Calculations on CaMnSi in I4/mmm with DFT (r2SCAN) yield a largest atom-resolved magnetic moment of 3.52 Bohr magnetons, a spontaneous magnetization of 0.00 T, a magnitude of the spin polarization at the Fermi level of 0.0 % and an energy by which FM order is favored over the best competing order of -16 meV per magnetic atom. Experimentally, CaMnSi (P4/nmm) has an ordered moment of 3.27 μB (powder, for Mn, neutron diffraction). Calculations on triclinic CuCo4O5 in P-1, No. 2 with r²SCAN+U yield a largest atom-resolved magnetic moment of 2.58 Bohr magnetons and a spontaneous magnetization of 0.00 T. With r²SCAN+U, we obtain for monoclinic Cs2Co2O5 in C2/m, No. 12 a largest atom-resolved magnetic moment of 2.24 Bohr magnetons and a spontaneous magnetization of 0.45 T. Calculations on triclinic CaVP2Se6 in P-1, No. 2 with r²SCAN+rVV10 yield a largest atom-resolved magnetic moment of 2.34 Bohr magnetons, a spontaneous magnetization of 0.00 T and an energy by which FM order is favored over the best competing order of -109 meV per magnetic atom. With DFT (r2SCAN), we obtain for UNi2Be3 in P6/mmm (remark: the magnetic order is undecided) a largest atom-resolved magnetic moment of 1.78 Bohr magnetons, a spontaneous magnetization of 0.43 T, a magnitude of the spin polarization at the Fermi level of 36 % and an energy by which FM order is favored over the best competing order of 1 meV per magnetic atom. With DFT (r2SCAN), we obtain for tetragonal Nb5Co9Ga3Ge2 in I-4m2, No. 119 a largest atom-resolved magnetic moment of 1.42 Bohr magnetons, a spontaneous magnetization of 0.41 T, a magnitude of the spin polarization at the Fermi level of 100 % and an energy by which FM order is favored over the best competing order of 39 meV per magnetic atom. Calculations on rhombohedral MgCm2TiO6 in R-3, No. 148 with DFT (r2SCAN) yield a largest atom-resolved magnetic moment of 6.37 Bohr magnetons, a spontaneous magnetization of 0.00 T and an energy by which FM order is favored over the best competing order of -13 meV per magnetic atom. With DFT (r2SCAN), we obtain for cubic Gd3BSb in Pm-3m, No. 221 a largest atom-resolved magnetic moment of 7.02 Bohr magnetons, a spontaneous magnetization of 1.99 T, a magnitude of the spin polarization at the Fermi level of 40 % and an energy by which FM order is favored over the best competing order of 17.7 meV per magnetic atom.